DFT results

| Crystal | Space group | lab value | Method | Remark | Result |
|---|---|---|---|---|---|
| Cs2KWBrCl5 | I4mm | - | SevenNet-l3i5 (machine-learned potential) | - | shear modulus (VRH average) 5.72 GPa; Young's modulus (Voigt–Reuss–Hill average) 15.24 GPa; elastic modulus C11 23.46 GPa; elastic modulus C12 15.56 GPa; elastic modulus C13 6.67 GPa; elastic modulus C33 31.26 GPa |
| Zn3CdHg2S6 | P1 | - | r2SCAN | - | shear modulus (VRH average) 23.73 GPa; Young's modulus (Voigt–Reuss–Hill average) 63.75 GPa; Voigt-Reuss-Hill Poisson ratio ν_VRH 0.343; longitudinal wave velocity of the polycrystalline aggregate 4.229 km s⁻¹; aggregate shear-wave velocity V_S 2.065 km s⁻¹ |
| Cs5CuAs2 | R-3m | - | MACE-MPA-0 (machine-learned potential) | - | shear modulus (VRH average) 4.76 GPa; Young's modulus (Voigt–Reuss–Hill average) 12.83 GPa; elastic modulus C11 26.68 GPa; elastic modulus C12 10.96 GPa; elastic modulus C13 4.14 GPa; elastic modulus C33 33.35 GPa |
| VCrGaC | P-3m1 | - | MACE-MPA-0 (machine-learned potential) | - | shear modulus (VRH average) 85.74 GPa; Young's modulus (Voigt–Reuss–Hill average) 219.4 GPa; elastic modulus C11 300.2 GPa; elastic modulus C12 104.5 GPa; elastic modulus C13 114.5 GPa; elastic modulus C33 233.3 GPa |
| Na2O | Pnma | - | PBEsol | - | shear modulus (VRH average) 20.39 GPa; Young's modulus (Voigt–Reuss–Hill average) 53.15 GPa; Voigt-Reuss-Hill Poisson ratio ν_VRH 0.303; longitudinal wave velocity of the polycrystalline aggregate 5.269 km s⁻¹; aggregate shear-wave velocity V_S 2.800 km s⁻¹ |
| FePt3Ni12 | P4/mmm | - | EAM (force field) | - | shear modulus (VRH average) 70.38 GPa; Young's modulus (Voigt–Reuss–Hill average) 188.7 GPa; elastic modulus C11 251.9 GPa; elastic modulus C12 170.9 GPa; elastic modulus C13 173.6 GPa; elastic modulus C33 237.8 GPa |
| zinc-blende ZnSe | - | shear modulus = 29.1 GPa, Young's modulus = 70.97 GPa, C11 = 87.2 GPa (zinc blende), C12 = 48.8 GPa (cubic, 293 K), C44 = 40.5 GPa (cubic), Poisson's ratio = 0.28 (zinc blende) | Stillinger-Weber (force field) | - | shear modulus (VRH average) 26.91 GPa; Young's modulus (Voigt–Reuss–Hill average) 70.61 GPa; elastic modulus C11 92.64 GPa; elastic modulus C12 47.45 GPa; elastic modulus C44 30.25 GPa; Voigt-Reuss-Hill Poisson ratio ν_VRH 0.312 |
| Zr2FeIn3 | P63/mmc | - | MACE-MPA-0 (machine-learned potential) | not the ground state | shear modulus (VRH average) 47.55 GPa; Young's modulus (Voigt–Reuss–Hill average) 120.7 GPa; elastic modulus C11 137.1 GPa; elastic modulus C12 55.68 GPa; elastic modulus C13 59.95 GPa; elastic modulus C33 164.2 GPa |
| Ag7Cu | Fmmm | - | GFN1-xTB (tight binding) | - | shear modulus (VRH average) 19.72 GPa; Young's modulus (Voigt–Reuss–Hill average) 55.80 GPa; Voigt-Reuss-Hill Poisson ratio ν_VRH 0.415; longitudinal wave velocity of the polycrystalline aggregate 3.825 km s⁻¹; aggregate shear-wave velocity V_S 1.460 km s⁻¹; θ_D from elastic constants 186.9 K |
| Co4NiCu | P3m1 | - | PET-OMat-S (machine-learned potential) | - | shear modulus (VRH average) 81.65 GPa; Young's modulus (Voigt–Reuss–Hill average) 211.9 GPa; elastic modulus C11 302.5 GPa; elastic modulus C12 135.2 GPa; elastic modulus C13 91.39 GPa; elastic modulus C33 327.1 GPa |
| NbCr3CN3 | P3m1 | - | PET-OMat-S (machine-learned potential) | - | shear modulus (VRH average) 177.6 GPa; Young's modulus (Voigt–Reuss–Hill average) 438.9 GPa; elastic modulus C11 440.0 GPa; elastic modulus C12 103.7 GPa; elastic modulus C13 203.4 GPa; elastic modulus C33 701.6 GPa |
| SrMg2Au2In2 | R-3m | - | PET-MAD-S 1.6 (machine-learned potential) | - | shear modulus (VRH average) 18.35 GPa; Young's modulus (Voigt–Reuss–Hill average) 48.90 GPa; elastic modulus C11 116.0 GPa; elastic modulus C12 42.90 GPa; elastic modulus C13 25.00 GPa; elastic modulus C33 55.63 GPa |
| TiCr5Tl2 | P-4m2 | - | PET-OMat-S (machine-learned potential) | - | shear modulus (VRH average) 36.98 GPa; Young's modulus (Voigt–Reuss–Hill average) 95.67 GPa; elastic modulus C11 172.8 GPa; elastic modulus C12 32.43 GPa; elastic modulus C13 40.85 GPa; elastic modulus C33 125.8 GPa |
| PbCdSn2Te4 | P2/m | - | PET-OMAD-S (machine-learned potential) | - | shear modulus (VRH average) 19.36 GPa; Young's modulus (Voigt–Reuss–Hill average) 50.58 GPa; Voigt-Reuss-Hill Poisson ratio ν_VRH 0.306; longitudinal wave velocity of the polycrystalline aggregate 3.092 km s⁻¹; aggregate shear-wave velocity V_S 1.635 km s⁻¹; θ_D from elastic constants 174.0 K |
| Bi4Te2S | R-3m | - | rVV10 | - | shear modulus (VRH average) 19.31 GPa; Young's modulus (Voigt–Reuss–Hill average) 49.25 GPa; elastic modulus C11 73.22 GPa; elastic modulus C12 23.47 GPa; elastic modulus C13 26.22 GPa; elastic modulus C33 41.62 GPa |
| Cu2HgTiSeTe3 | Cm | - | SevenNet-0 (machine-learned potential) | - | shear modulus (VRH average) 10.76 GPa; Young's modulus (Voigt–Reuss–Hill average) 29.88 GPa; Voigt-Reuss-Hill Poisson ratio ν_VRH 0.388; longitudinal wave velocity of the polycrystalline aggregate 3.109 km s⁻¹; aggregate shear-wave velocity V_S 1.328 km s⁻¹; θ_D from elastic constants 146.3 K |